Simulation summary

At the HSE06 level, cubic ordered K0.5Li0.5Ta0.5Nb0.5O3 [F-43m] shows a theoretical VBM–CBM gap of 3.27 eV. According to HSE06, a (100) surface slab of ordered In0.5Ga0.5As (approximately 12 Å in thickness, {11-20}-oriented with respect to the parent hexagonal axes) has a theoretical VBM–CBM gap of 1.64 eV. According to r²SCAN, the orthorhombic ordered In0.8Ga0.2As (100) surface [Imm2] (8.6 Å thin film) has a theoretical VBM–CBM gap of 1.24 eV. As measured, In0.8Ga0.2As (alloy, zinc blende, F-43m) has a band gap of 0.52 eV (film, 300 K, photoluminescence). At the GGA-PBE level, the trigonal NiCuIn (11-20) surface [P3m1] (4.3 Å thin film) shows a theoretical VBM–CBM gap of 0.00 eV.